Computed values

| Crystal | Symmetry | Case | Method | Remark | Result | measured |
|---|---|---|---|---|---|---|
| W4Ag | I4/mmm | - | DFT (PBE) | - | density of states within about 0.2 eV of the Fermi energy 0.890 states/eV per atom | - |
| ordered SnS1.5Se0.5 | P3m1, No. 156 | ε_biax = -3.6% in the (0001) plane | HSE06@PBE | - | theoretical minimum direct band gap 1.699 eV | - |
| VNb2CN2 | I4mm, No. 107 | - | DFT (PBE) | - | density of states within about 0.2 eV of the Fermi energy 0.648 states/eV per atom; spin polarisation of the electronic states near the Fermi level 27.76 %; maximum atom-resolved spin moment 0.853 μ_B; intraband plasma frequency ωp (isotropic average) 6.152 eV; ħω_p,ab 6.904 eV; orientationally averaged ρλ figure of merit 6.674 10⁻¹⁶ Ω m² | - |
| ordered HgS0.5Se0.5 | P3m1, No. 156 | - | MACE-MPA-0 (machine-learned potential) | without LO-TO splitting | top zone-centre optical mode 219 cm^-1 | - |
| omega-tantalum metal | P6/mmm, No. 191 | - | DFT (PBEsol) | - | lowest zone-center optical phonon frequency (negative if imaginary) -113.8 cm^-1 | - |
| Hf3S4Se2 | P3m1, No. 156 | - | PBE+D3(BJ) | - | electron effective mass m* 0.54 m0 | - |
| ordered In0.75Ga0.25P | P-43m, No. 215 | - | DFT (PBEsol) | without LO-TO splitting | top zone-centre optical mode 327 cm^-1 | - |
| AgSbSeTe | P3m1, No. 156 | ε_biax = +1% in the (0001) plane | MACE-MPA-0 (machine-learned potential) | - | volume 27 Å³/atom | - |
| ScInO3 | I4/mcm, No. 140 | - | DFT (PBE) | - | volume 13 Å³/atom | - |
| CsRbTeI6 | F-43m | +1.5% uniaxial strain along [001] | DFT (PBEsol) | doubtful | hole effective mass (harmonic mean over directions) 0.731 m0 | - |
| zeta-dimanganese nitride | - | - | DFT (PBEsol) | - | magnetization M 1.3 μ_B/atom | - |
| hcp thallium metal | - | - | DFT (PBEsol) | - | elastic constant C13 29.41 GPa; elastic constant C33 64.44 GPa; elastic constant C44 9.87 GPa; Hill-averaged Poisson ratio 0.419 | C13 = 29 GPa (single crystal, 300 K, ultrasonic pulse-echo), C33 = 52.8 GPa (single crystal, 300 K), C44 = 7.3 GPa (hexagonal, single crystal, 298 K, adiabatic), Poisson's ratio = 0.454 (hcp) |
| CrPS4 (chromium thiophosphate) | - | 2D sheet, -1% in-plane biaxial strain | DFT (PBE) | - | conduction band minimum below the vacuum level 5.0 eV | - |
| Mg2LaPt9 | R-3m | - | DFT (PBE) | doubtful: it includes the strain energy of another functional's geometry | formation energy per atom -0.6 eV atom⁻¹ | - |
| TaNbAsP | Cm, No. 8 | - | DFT (PBE) | - | formation energy per atom -0.8 eV atom⁻¹ | - |
| MgSiP2 (magnesium silicon phosphide) | Pna21, No. 33 | - | PBE+D3(BJ) | - | theoretical minimum direct band gap 1.868 eV | MgSiP2 (chalcopyrite, I-42d): band gap = 2.34 eV (UV-vis-NIR transmittance) |